Pt2Pd2GeSi in Pmmm
functional: SCAN
average volume per atom: 16 Å³ per atom

MgLuIn3Tl3 in P-4m2
functional: PBEsol
average volume per atom: 25 Å³ per atom

B2NP in P3m1, under biaxial strain of +1% in the (11-20) plane
functional: PET-MAD-S 1.6 (machine-learned potential)
average volume per atom: 9 Å³ per atom

Pb5HgS3Te3 in P3m1
functional: PBE
average volume per atom: 39 Å³ per atom

Ca2TiSiO6 in P4/mmm
functional: rigid-ion Morse (force field)
average volume per atom: 11 Å³ per atom
experimental value: Ca2TiSiO6 (Fm-3m): volume 10.17 Å³/atom (diffraction)

SnCdO2 in P4mm
functional: rev-vdW-DF2
average volume per atom: 19 Å³ per atom

monoclinic cobalt monogermanide in C2/m
functional: PET-OMat-S (machine-learned potential)
average volume per atom: 13 Å³ per atom

rock-salt MgS in Fm-3m
functional: PBEsol
average volume per atom: 17 Å³ per atom
experimental value: volume 17.61 Å³/atom (diffraction)